Computed values

## scandium bismuth sulfide ScBiS [P4/nmm]
DFT-PBEsol results
remark: without LO-TO splitting
top optical phonon: 310 cm-1

## Rh-Mn-Al compound Rh₂MnAl [P4/mmm]
DFT-r2SCAN results
net moment: 1.09 μB/atom

## Zr-Sc-Au compound ZrSc₃Au₄ [I4mm]
rev-vdW-DF2 results
remark: doubtful: it includes the strain energy of another functional's geometry
energy of mixing from ZrAu and ScAu in the P4/nmm structure: 38.35 meV/atom

## strontium aluminum telluride SrAl₂Te₄ [P4/nbm], -3% (110) biaxial strain
DFT-PBEsol results
remark: without LO-TO splitting
top optical phonon: 370 cm-1

## BaAsF [Cmcm]
DFT-PBEsol results
remark: doubtful
density of states within about 0.2 eV of the Fermi level: 0.159 states/eV per atom

## Ta [Im-3m], +2.25% shear strain between [110] and [001]
DFT-PBEsol results
density of states within about 0.2 eV of the Fermi level: 1.342 states/eV per atom
mean Fermi velocity: 6.004 10⁵ m/s
Drude plasma energy (mean over directions): 9.088 eV
resistivity times mean free path, ρλ (mean over directions): 4.131 10⁻¹⁶ Ω m²
energy relative to the unstrained cell: 2.365 meV/atom
shear stress: 1.875 GPa
lab value: unstrained Ta (Im-3m): plasma energy = 7.2 eV (295 K, Drude fit)

## Mg₃GeC₂N₆ [C2/m]
revTPSS results
remark: doubtful: it includes the strain energy of another functional's geometry
energy of mixing from MgCN2 and MgGeN2 in the R-3m structure: 204.0 meV/atom

## Au-Al compound AuAl [P4/nmm]
r2SCAN+SOC results
density of states within about 0.4 eV of the Fermi level: 0.260 states/eV per atom